When FePd in P63/mmc (+2% biaxial strain in the (0001) plane) is calculated with DFT (PBEsol), the magnetic moment is 1.60 μB/atom. In experiments on unstrained Fe0.5Pd0.5 (alloy, Fm-3m), the saturation moment per atom is 1.586 μB.
We ran WC on an atomically thin sheet of SnVS2Se2 (in the SnHfS2Se2 lattice) and found that its magnetic moment is 0.10 μB/atom.
We ran PBE+U on monoclinic Bi2Ni4O9 in P2_1 and found that its magnetic moment is 0.00 μB/atom.
When monoclinic RuCoNi in P2_1/m (biaxially strained by +1.5% in the (100) plane, cell otherwise fixed) is calculated with DFT (PBEsol), the magnetic moment is 0.54 μB/atom.
We ran PBE+D3(BJ) on tetragonal Fe2SeTe in P4/nmm (ε_[110] = +1%, uniaxial) and found that its magnetic moment is 0.93 μB/atom.
When orthorhombic CaMnO3 in Pnma is calculated with PBE+U (remark: not the ground state), the magnetic moment is 0.60 μB/atom.
When hexagonal Fe6GaSb in P-6m2 (spin-polarized, FM) is calculated with DFT-LDA, the magnetic moment is 1.59 μB/atom.
We ran WC on cubic MnCoAgSn in F-43m and found that its magnetic moment is 1.04 μB/atom.